First-principles data

We ran PBEsol on PtPb4 in P4/nbm (-1.5% biaxial strain in the (100) plane) and found that its lattice constant c is 5.795 Å, its density is 13.01 g/cm³, its mean distance to the nearest neighbour is 2.884 Å, its shortest distance from Pb to its first shell of neighbours is 2.884 Å, its longest distance from Pb to its first shell of neighbours is 3.743 Å and its strain normal to the (100) plane is 1.621 %. As measured, unstrained PtPb4 (P4/nbm) has a = 6.695, c = 6.009 Å (X-ray diffraction).
When body-centered cubic Mo (P = 1.5 GPa) is calculated with LAK, the volume is 16.3 Å³/atom. When Mo (Im-3m) at ambient pressure is measured, the volume is 15.58 Å³/atom (diffraction).
When Ga3N2As in P3m1 (on the lattice of Ga3N2P) is calculated with PBEsol (remark: doubtful), the density of states within about 0.4 eV of the Fermi level is 0.120 states/eV per atom.
We ran PET-OMAD-S (machine-learned potential) on PbSi$_7$ in Cm, no. 8 and found that its energy of formation is 0.18 eV/atom.
When a sheet of Al2SeS (+0.75% biaxial strain in its plane) is calculated with PBEsol (remark: doubtful), the ionization energy is 6.05 eV.
We ran MACE-MPA-0+D3(BJ) (machine-learned potential) on In$_2$Ge$_4$O$_{11}$ in P-1, no. 2 and found that its lowest optical phonon at the zone centre (negative if imaginary) is -187.8 cm⁻¹.
We ran PBEsol on Li2PbO2 in P212121 and found that its volume is 13.3 Å³/atom.
When Ba$_2$NbSnO$_6$ in P4/mmm, no. 123 (P = 15 GPa) is calculated with r2SCAN, the density of states within about 0.2 eV of the Fermi level is 0.332 states/eV per atom.
When ordered Ba$_{0.5}$Ca$_{0.5}$PbO$_3$ in P4/mmm, no. 123 (using the BaCaSn$_2$O$_6$ cell parameters) is calculated with LDA, the density of states within about 0.2 eV of the Fermi level is 0.027 states/eV per atom.
When ZnGa$_2$Se$_4$ in I-4, no. 82 (using the ZnIn$_2$Se$_4$ cell parameters) is calculated with PET-OMAD-S (machine-learned potential), the bulk modulus is 24 GPa. In the lab, ZnGa2Se4 (defect stannite, I-42m) shows a bulk modulus of 47 GPa (powder, 300 K, high-pressure X-ray diffraction).
When ordered Hf$_{0.5}$Zr$_{0.5}$O$_2$ in P-4m2, no. 115 (applied [001]–[110] shear of +1.5%) is calculated with HSE06@PBE, the calculated band gap is 6.30 eV.
When xenotime-type LuAsO$_4$ is calculated with PBEsol, the hole mass (harmonic mean over directions) is 2.622 m_e.
When Tm2NiSi3 in P6/mmm is calculated with PBE, the volume is 17.9 Å³/atom.
We ran PBEsol on ordered Ni$_2$Ge$_{0.5}$Si$_{0.5}$ in R-3m, no. 166 (remark: doubtful: the cell's symmetry or starting geometry may have kept it from a lower structure) and found that its energy of formation is -0.29 eV/atom.
We ran PBEsol on Sn3Se2Te in P-3m1 (+1.5% biaxial strain in the (0001) plane, other dimensions held) and found that its energy relative to the unstrained cell is 3.993 meV/atom and its mean in-plane stress, positive in tension is 1.675 GPa.
We ran PBE on EuNi$_2$Ge$_2$ in I4/mmm, no. 139 and found that its volume is 17.2 Å³/atom.